DFT results

Calculations on RhGa3 (P4_2/mnm, no. 136) with vdW-DF3-opt2 yield a cell parameter a of 6.517 Å and a unit-cell edge length c of 6.638 Å. Measurements on RhGa3 (P42/mnm) find a = 6.481, c = 6.527 Å (powder XRD).
Calculations on rocksalt YbSe (Fm-3m, no. 225) with BEEF-vdW yield a cell parameter a of 5.955 Å. As measured, it has a = 5.933 Å (B1).
With r2SCAN+rVV10, we obtain for B2 YAu (Pm-3m) a cell parameter a of 3.568 Å. In the lab, it shows a = 3.559 Å (diffraction).
Calculations on CrC6O6 (Pnma, no. 62) with r2SCANh yield a cell parameter a of 11.631 Å, a lattice constant b of 11.028 Å and a unit-cell edge length c of 6.288 Å. When it is measured, a = 11.474, b = 10.894, c = 6.189 Å (11 K, diffraction, on the paper's own axes).
Calculations on CsSCN (Pnma) with r2SCAN yield a cell parameter a of 8.060 Å, a lattice constant b of 6.307 Å and a unit-cell edge length c of 8.409 Å. As measured, CsSCN (Pnma) has a = 7.978, b = 6.332, c = 8.332 Å (diffraction, on the paper's own axes).
With r2SCAN, we obtain for CaSiN2 (Pbca, no. 61) a cell parameter a of 5.121 Å, a lattice constant b of 10.196 Å and a unit-cell edge length c of 14.788 Å. Measurements on it find a = 5.123, b = 10.207, c = 14.823 Å (150 K, diffraction, on the paper's own axes).
Calculations on IrAs3 (Im-3, no. 204) with PBE0 yield a cell parameter a of 8.475 Å. When IrAs3 (Im-3) is measured, a = 8.469 Å (skutterudite, 298 K).
With PBEsol, we obtain for Nd3Ni13B2 (P6/mmm) a cell parameter a of 4.958 Å and a unit-cell edge length c of 10.796 Å. When it is measured, a = 5.005, c = 10.904 Å (hexagonal, X-ray diffraction).